## FeMoO6Sr2 (Fm-3m, No. 225)
PET-OMat-S (machine-learned potential) results
cell volume per atom: 12.8 Å³/atom
experiment: FeMoO6Sr2 (I4/mmm): volume 12.28 Å³/atom (diffraction)

## Cr2N5Nb2Zr (Imm2, No. 44)
PBE results
remark: not the ground state; doubtful: differences from other cells or methods may come from unequal k-meshes, smearings or other settings
maximum local spin moment: 2.178 μB

## Ni3Pd (Fm-3m, No. 225), under an applied pressure of 6 GPa
PBEsol results
calculated energy band gap: 0.00 eV

## CrSe3 (Ama2, No. 40)
PBE+D3(BJ) results
remark: doubtful
calculated energy band gap: 0.00 eV